Ba2ScSbO6 [Fm-3m]
functional: G0W0 with spin-orbit coupling
calculated band gap: 6.1 eV
experiment: band gap 4.2 eV (powder, diffuse reflectance)

Ba2TiSiO6 [Cm]
functional: HSE06
calculated band gap: 5.3 eV

tetragonal BiOBr
functional: DD-RSH-CAM with spin-orbit coupling
calculated band gap: 3.1 eV
experiment: band gap 2.75 eV

Cd5Te4I2 [P-3m1]
functional: optB86b-vdW
calculated band gap: 0.0 eV